Calculated properties

Q: What does PET-OMat-S (machine-learned potential) give for trigonal Te (under biaxial strain of -1% in the (0001) plane) (remark: without LO-TO splitting)?
A: The highest optical phonon frequency at Γ is 133 cm^-1.
In the lab, unstrained Te (trigonal, P3121) shows a highest zone-centre phonon of 140 cm⁻¹ (300 K, Raman scattering).